Computed values

PBEsol run on Sc3InAlN5 [R3m], 2 GPa finished: directional harmonic mean hole mass ⟨1/m_h*⟩⁻¹ = 0.630 m0
PBEsol+D3(BJ)-ATM+SOC run on Sb2InSn [P4/mmm], under biaxial strain of -1% in the (001) plane (remark: doubtful) finished: strain energy = 3.101 meV per atom
LDA run on ScAuHg [P4/mmm] finished: volume = 18.6 A^3/atom
HSE12s run on Y3CoTe [P21/m] finished: calculated bandgap energy = 0.00 eV
r2SCAN run on V3Al [Pm-3n] finished: density of states within about 0.2 eV of the Fermi energy = 1.822 states/eV per atom
r2SCAN run on Sc2PtAl4Ge2 [I4/mmm] finished: density of states within about 0.2 eV of the Fermi energy = 0.365 states/eV per atom
r²SCAN+D3(BJ) run on C5H5ClIN [P21/m] finished: calculated bandgap energy = 2.36 eV
HSE06 run on germanium selenide (GeSe) [F-43m] finished: calculated bandgap energy = 0.00 eV [experiment: GeSe (Pnma): band gap = 1.0 eV (single crystal, optical absorption)]
LDA run on Bi3SbTe6 [R-3m], R-3m order with 17% unlike pairs (remark: doubtful: it includes the strain energy of another functional's geometry) finished: energy relative to the ordered R3m structure = -0.075 meV per atom
CHGNet 0.3.0 (machine-learned potential) run on CrBi4Te7 [C2/m], under biaxial strain of -1.6% in the (010) plane finished: volume = 32.5 A^3/atom
WC run on LiCdPS4 [I-4] finished: directional harmonic mean hole mass ⟨1/m_h*⟩⁻¹ = 1.049 m0
MACE-MPA-0 (machine-learned potential) run on manganese telluride (MnTe) [P63/mmc], under biaxial strain of +2% in the (0001) plane finished: volume = 24.2 A^3/atom [experiment: unstrained MnTe (P63/mmc): volume = 25.08 Å³/atom (diffraction)]
r2SCAN run on AgAsSeS [R3m] finished: calculated bandgap energy = 0.28 eV
HSE06+D3(BJ) run on Hf2ZrSn2S10 [P-3m1] finished: calculated bandgap energy = 1.85 eV
rVV10 run on carbon diselenide (CSe2) [R-3m] finished: volume = 28.9 A^3/atom
r2SCAN run on NbCu6Al5 [Cmmm] finished: heat of formation = -0.16 eV per atom
PBEsol+SOC run on NdPd2Sn2 [I4/mmm], -3% uniaxial strain along [100] finished: net magnetization = 0.72 μB/atom
HSE06 run on RuFeP4 [P2/m] finished: directional harmonic mean hole mass ⟨1/m_h*⟩⁻¹ = 0.299 m0
sX-LDA run on BaCaAg2As2 [P-3m1] finished: calculated bandgap energy = 0.28 eV
PBEsol+DMFT run on Y3PdZn2 [P4/mmm], -2.4% uniaxial strain along [001] finished: largest long-lived d-shell local moment in the paramagnetic state = 0.000 μB, largest equal-time local magnetic moment of any d shell = 0.743 μB, m*/m_band = 1.001
r²SCAN+D3(BJ)-ATM run on C12H4F4Cl2Se2 [P-1] (remark: without LO-TO splitting) finished: top zone-centre optical mode = 3190 cm⁻¹
LDA run on ZrIn6 [Fm-3m] (remark: without LO-TO splitting) finished: top zone-centre optical mode = 186 cm⁻¹
vdW-DF2 run on Li4Co7O16 [P21] finished: net magnetization = 0.41 μB/atom
r²SCAN-L run on Hf2PdSb3 [P-4m2] finished: heat of formation = -0.49 eV per atom